Simulation summary

formula & space group & system & functional & remark & result & experimental value \\
\hline
Ag₃Zn₂Al₆ & R3̄m & Sn substitutional on Zn, 1/8 substitution & optPBE-vdW & doubtful: it includes the strain energy of another functional's geometry & substitution energy 0.6 eV & - \\
Hf₃Rh₂CuGaAl₂ & Amm2 & (0 1 0) slab, 6.2 Å thick layer & DFT-HSE06 & - & workfunction 4.2 eV & - \\
Mg₆ZnIn₂ & P6̄2m & - & DFT-HSE06 & doubtful: it includes the strain energy of another functional's geometry & formation energy from the elements -0.1 eV per atom & - \\
Au4In3Sn3 & P3m1 & Pt substituting for Au (site 4 of 4), 8.33% Pt & DFT-PBEsol & - & DOS near EF (about ±0.4 eV) 0.350 states/eV per atom & - \\
HfCoGe & Pnma & (0 0 1) slab, 7.1 Å thick layer & DFT-HSE06 & - & DOS near EF (about ±0.2 eV) 0.396 states/eV per atom & - \\
SrCo2Ga5 & Immm & (100) surface, 5.9 Å film & DFT-PBEsol & - & surface formation energy 1.3 J/m^2 & - \\
6R-calcium disilicide & - & (112̄0) slab, 7.7 Å thick layer & DFT-HSE06 & - & theoretical electronic band gap 0.0 eV & bulk CaSi2 (6-layer polytype, R-3m): band gap = 0 eV (metallic, no gap) \\
Nb₃Mo₃Pt₂ & R32 & - & AM05 & doubtful: it includes the strain energy of another functional's geometry & formation energy from the elements -0.3 eV per atom & - \\
Sr₅N₂S₂ & C2/m & (0 1 0) slab, 7.3 Å thick layer & DFT-r2SCAN & - & electron affinity 2.1 eV & - \\
IrRh₂In₃ & Cmmm & (0 1 0) slab, 19.7 Å thick layer & HSE12s & - & theoretical electronic band gap 0.0 eV & - \\
YRuPO & P4/nmm & neutral O vacancy, 32-atom supercell & N12 & - & DOS near EF (about ±0.4 eV) 0.281 states/eV per atom & - \\
Mo₅RuPtAl & Pmm2 & Ag substitutional on Pt, 1/4 substitution & r²SCAN+rVV10 & - & substitution energy 2.2 eV & - \\